Sn₂Au₃Co₃ [P-4m2]
functional: DFT-PBEsol
remark: doubtful
magnetic moment: 0.03 μ_B/atom

TiAl₂MnO₆ [R3], +1% equibiaxial strain in (0001)
functional: BLYP+U
remark: not the ground state
magnetic moment: 0.50 μ_B/atom

PtCe [Cmcm], +3.6% strain along [100], no Poisson relaxation
functional: DFT-PBEsol
magnetic moment: 0.25 μ_B/atom

SnIrCoMg [F-43m]
functional: rSCAN
magnetic moment: 0.27 μ_B/atom

Ni₁₃Ti₃ [P-6m2]
functional: DFT-PBEsol
magnetic moment: 0.13 μ_B/atom

CoFCl [P2₁/m], moments aligned ↑↑↓↓
functional: DFT-HSE06
magnetic moment: 0.00 μ_B/atom

ReW3S7Te [P3m1]
functional: rVV10
magnetic moment: 0.04 μ_B/atom

NiFe [Pm-3m]
functional: DFT-PBEsol
magnetic moment: 1.74 μ_B/atom
lab value: NiFe (alloy, Fm-3m): saturation moment per atom = 1.64 μB (magnetic induction)

Mn₃Ge [Pm-3m], [001] axis strained uniaxially by +1.5%
functional: DFT-PBEsol
magnetic moment: 1.25 μ_B/atom
lab value: unstrained Mn3Ge (D0_22, I4/mmm): saturation moment per atom = 0.23 μB (298 K, composition Mn3.4Ge)

InIrMn₂ [F-43m], same cell size and shape as Mn₂CoIn
functional: DFT-PBEsol
magnetic moment: 0.48 μ_B/atom

Mn3S2Se [P63mc]
functional: DFT-HSE06
magnetic moment: 2.50 μ_B/atom

AgNi [Pmma], AFM stacking of FM (100) layers
functional: DFT (LDA)
magnetic moment: 0.00 μ_B/atom

In₃LiCo₄ [P4/mmm]
functional: DFT-r2SCAN
magnetic moment: 0.60 μ_B/atom

VCrB4 [Pmma], on the lattice of VWB4
functional: r2SCAN+rVV10
magnetic moment: 0.40 μ_B/atom

AgPd₂Cr [P4/mmm], external pressure of 16 GPa
functional: DFT-PBEsol
magnetic moment: 0.82 μ_B/atom

FeLaC₂ [Cc]
functional: DFT-HSE06
magnetic moment: 0.37 μ_B/atom

SnCoO₃ [R-3], [0001] axis strained uniaxially by -3%
functional: BEEF-vdW
magnetic moment: 0.60 μ_B/atom

Mn5InAl4 [P4/mmm]
functional: DFT-r2SCAN
magnetic moment: 1.29 μ_B/atom

SnCo₄Sc₅ [P4/mmm]
functional: DFT-PBEsol
magnetic moment: 0.04 μ_B/atom

NpAu2Si2 [I4/mmm]
functional: PBEsol+SOC
magnetic moment: 0.71 μ_B/atom

FeCl₂F₆ [R-3]
functional: PBEsol+SOC
magnetic moment: 0.22 μ_B/atom

AgAu₆Fe₂ [C2/m]
functional: DFT (LDA)
magnetic moment: 0.71 μ_B/atom

NiPt₂Fe [P4/mmm], under biaxial strain of +1.5% in the (001) plane, other dimensions fixed
functional: DFT (LDA)
magnetic moment: 1.16 μ_B/atom

NiPd₂Fe [P2/m]
functional: DFT (LDA)
magnetic moment: 1.07 μ_B/atom

Cu₃AlCo₃ [Imm2]
functional: DFT (LDA)
magnetic moment: 0.58 μ_B/atom

Al₂Zn₂FeMn₃ [Fmmm]
functional: optPBE-vdW
magnetic moment: 1.24 μ_B/atom

AlZnCo₂Rh₂Ti₂ [P4mm]
functional: HSE03
magnetic moment: 0.14 μ_B/atom

FeCu₃Se₂S₂ [Cmm2]
functional: DFT-HSE06
magnetic moment: 0.38 μ_B/atom

ZnIr₂Fe [P4/mmm], +2% equibiaxial strain in (001)
functional: DFT-PBEsol
magnetic moment: 0.00 μ_B/atom

Ni₅Ru [Amm2], +1.2% equibiaxial strain in (010)
functional: DFT-PBEsol
magnetic moment: 0.55 μ_B/atom

D019 GaFe₃ [P6₃/mmc], [0001] axis strained uniaxially by -2%
functional: TASK
magnetic moment: 1.89 μ_B/atom

Ni₃O₈ [R-3]
functional: HLE17
magnetic moment: 0.36 μ_B/atom